Al3Ni2Mn in P4/mmm
functional: r2SCAN
remark: doubtful
cell volume per atom: 12 Å³/atom

Zn3GeN in Pm-3m
functional: WC
cell volume per atom: 14 Å³/atom

Zn4Ni3Hf in I4/mmm
functional: r2SCAN
cell volume per atom: 13 Å³/atom

Hf2S4BrCl3 in P1
functional: HSE06+D3
cell volume per atom: 25 Å³/atom

Ag2CaS2 in I4/mmm
functional: WC
cell volume per atom: 20 Å³/atom

cobaltite (CoAsS)
functional: r2SCAN
cell volume per atom: 14 Å³/atom
expt.: volume 14.51 Å³/atom (diffraction)

BaSiP2O8 in C2/m, at 6 GPa
functional: r2SCAN
cell volume per atom: 12 Å³/atom

RuWV4 in P4/mmm
functional: PBEsol
cell volume per atom: 13 Å³/atom

Fe7Pd in Im-3m
functional: HSE06
cell volume per atom: 13 Å³/atom

rock-salt GaTe
functional: PET-OMAD-S (machine-learned potential)
cell volume per atom: 24 Å³/atom
expt.: GaTe (C2/m): volume 29.94 Å³/atom (diffraction)

HgZnTe2 in I-42d, at 1.5 GPa
functional: r2SCAN
cell volume per atom: 31 Å³/atom

ordered Ta0.5Nb0.5Pt in C2/m, +2.4% biaxial strain in the (001) plane
functional: vdW-DF2
cell volume per atom: 18 Å³/atom